{"formula": "CaPdGe (calcium palladium germanide)", "sg": "Pnma", "xc": "r2SCAN", "V/N [Å3/atom]": 20}
{"formula": "pseudobrookite-type Sc2TiO5", "xc": "r2SCANh", "V/N [Å3/atom]": 12}
{"formula": "Ti3AlN (titanium aluminum nitride)", "sg": "Pm-3m", "xc": "r2SCAN", "V/N [Å3/atom]": 14}
{"formula": "ZrTe4 (zirconium telluride)", "sg": "P4/mcc", "xc": "optB86b-vdW", "V/N [Å3/atom]": 31}
{"formula": "NbI2Br2", "sg": "Immm", "xc": "HSE06+D3", "V/N [Å3/atom]": 31}
{"formula": "Zr2SnO5 (zirconium tin oxide)", "sg": "Cmmm", "xc": "HSE06", "V/N [Å3/atom]": 14}
{"formula": "Ti3TaCo8", "sg": "R3m", "xc": "r2SCAN", "V/N [Å3/atom]": 13}
{"formula": "Y-Th-Bi compound Y3ThBi4", "sg": "Cmmm", "xc": "r2SCAN+rVV10", "V/N [Å3/atom]": 32}
{"formula": "La2SiN3", "sg": "C2/m", "xc": "r2SCAN", "V/N [Å3/atom]": 17}
{"formula": "Si2Te", "sg": "Cmcm", "xc": "vdW-DF-cx", "V/N [Å3/atom]": 25}
{"formula": "Ti3O3N2", "sg": "Cmcm", "xc": "HSE06+D3", "V/N [Å3/atom]": 11}
{"formula": "MgMnZr2O6 (magnesium manganese zirconium oxide)", "sg": "R3", "xc": "r2SCAN", "V/N [Å3/atom]": 12}
{"formula": "KAgNb4P2S20", "sg": "P1", "xc": "HSEsol", "V/N [Å3/atom]": 23}
{"formula": "Y-Mg-Al compound Y3MgAl", "sg": "P4_2nm", "xc": "r2SCAN", "V/N [Å3/atom]": 28}
{"formula": "Ag3Sn2Ge3P6", "sg": "I-43m", "xc": "r2SCAN", "V/N [Å3/atom]": 21, "lab value": "volume = 20.26 Å³/atom (diffraction)"}
{"formula": "K2ZnH4 (potassium tetrahydridozincate)", "sg": "Pnma", "xc": "r2SCAN", "V/N [Å3/atom]": 16}